Computed values

HSE06 gives WVNb2 (space group Fm-3m) a calculated energy band gap of 0.00 eV.
PBEsol+DMFT gives MoHfO4 (space group Cmmm) a calculated energy band gap of 0.00 eV.
HSE06 predicts that InPtSr (space group P213) has a calculated energy band gap of 0.00 eV.
BEEF-vdW predicts that an isolated sheet of MnTiS4 (space group P2/m) (2-layer stack) has a calculated energy band gap of 0.00 eV.
r2SCAN predicts that AgNb (space group Pm-3m) has a calculated energy band gap of 0.00 eV.
LDA predicts that ordered Ga0.8Al0.2Sb(100) surface (space group I-4m2) (8.7 Å slab) has a calculated energy band gap of 0.53 eV. Measurements on Ga0.8Al0.2Sb (alloy, F-43m) find a band gap of 0.94 eV (300 K, cast ingot, p-type 8.6e17 to 2.8e18 cm-3, optical).
HSE12+SOC predicts that ordered In0.25Al0.75P0.5As0.5(11-20) surface (space group R3m) (10.0 Å slab) has a calculated energy band gap of 1.79 eV.
r2SCAN gives Sc5Y2N7(001) surface (space group C2/m) (14.3 Å slab) a calculated energy band gap of 0.68 eV.
HSEsol predicts that LiGdO2 (space group Pnma) has a calculated energy band gap of 5.66 eV.
LDA+U predicts that hexagonal plutonium sesquioxide(0001) surface (11.7 Å slab) (remark: doubtful) has a calculated energy band gap of 0.00 eV.
BLYP predicts that ordered Mg0.2Zn0.8O(010) surface (space group Immm) (6.4 Å slab) has a calculated energy band gap of 1.25 eV. When Mg0.2Zn0.8O (wurtzite, P63mc) is measured, the band gap is 3.58 eV (film, 300 K, UV-Vis transmittance and reflectance).
r2SCAN gives ordered Cu2Zn0.5Cd0.5GeSe4 (space group Amm2) (remark: doubtful: the gap is so narrow that the bands may be crossed or inverted) a calculated energy band gap of 0.08 eV.
HSE06 gives Ti2V2Cu (space group Fmmm) a calculated energy band gap of 0.00 eV.
r2SCAN predicts that the (110) surface of Mg2ZnN2 (space group I4/mmm) (11.1 Å film) has a calculated energy band gap of 1.23 eV.
r2SCAN predicts that Ni3Pt2Co2(11-20) surface (space group R-3m) (5.2 Å slab) has a calculated energy band gap of 0.00 eV.
HSE06 predicts that PbSrSe2 (space group P4/mmm) has a calculated energy band gap of 1.30 eV.
HSE06 predicts that the (100) surface of FeRhCo2 (space group I-4m2) (7.2 Å film) has a calculated energy band gap of 0.00 eV.
r2SCAN+D3(BJ) gives Zn6Cu5Pd(010) surface (space group Cmmm) (17.2 Å slab) a calculated energy band gap of 0.00 eV.
HISS gives the (110) surface of Rb4Hg2O (space group C2/m) (4.1 Å film) a calculated energy band gap of 0.00 eV.
HSE06 predicts that Cu2SrSe2(11-20) surface (space group P-3m1) (10.3 Å slab) has a calculated energy band gap of 1.80 eV.
HSE06+D3(BJ) predicts that Sn2NbZrSe8 (space group Pm) has a calculated energy band gap of 0.00 eV.
PBEsol predicts that BiSnIn(100) surface (space group I4mm) (7.2 Å slab) has a calculated energy band gap of 0.00 eV.
PBEsol+SOC predicts that FeTlKRbO4 (space group I-4) (remark: not the ground state) has a calculated energy band gap of 0.00 eV.
GW (G₀W₀@PBE) gives ordered BaSe0.5Te0.5(001) surface (space group Pmmn) (9.6 Å slab) a calculated energy band gap of 3.01 eV.